DFT results

With PBEsol, we obtain for BiVO3 (space group R3m) a heat of formation of -1.77 eV/atom.

Calculations on GeSc2S4 (space group I-4m2) with PBE (remark: doubtful: it includes the strain energy of another functional's geometry) yield a heat of formation of -1.40 eV/atom.

In experiments on CuO (monoclinic, C2/c), the formation enthalpy is -155.2 kJ/mol (298 K). With r2SCAN+rVV10, we obtain for orthorhombic CuO (space group Cmce) a heat of formation of -0.65 eV/atom.

With PBE, we obtain for orthorhombic Nb2TiHfSi4 (space group Pmmm) a heat of formation of -0.40 eV/atom.

With LDA, we obtain for tetragonal Sn2CuSbBr8 (space group P4mm) (remark: doubtful: it includes the strain energy of another functional's geometry) a heat of formation of -0.65 eV/atom.

With LDA, we obtain for trigonal PtSeTe (space group P3m1) a heat of formation of -0.31 eV/atom.

Calculations on rhombohedral Al8P7Sb (space group R3m) with PBE yield a heat of formation of -0.53 eV/atom.

Calculations on trigonal SnZrHfS6 (space group P3m1) with PBE+D3(BJ) yield a heat of formation of -1.29 eV/atom.

Experiment gives Bi2SnTe4 (R-3m) a formation enthalpy of -170.5 kJ/mol (298 K, EMF). With LDA, we obtain for rhombohedral Bi2SnTe4 (space group R-3m) a heat of formation of -0.25 eV/atom.

Calculations on Heusler AlMn2V with BLYP (remark: doubtful) yield a heat of formation of -0.33 eV/atom.

Experimentally, CuY (Pm-3m) has a formation enthalpy of -39 kJ/mol, or -0.2 eV/atom. With MACE-MPA-0 (machine-learned potential), we obtain for B27 CuY a heat of formation of -0.25 eV/atom.

Calculations on Co3Ni (space group P2/m) with r2SCAN (remark: doubtful: it includes the strain energy of another functional's geometry) yield a heat of formation of -0.01 eV/atom.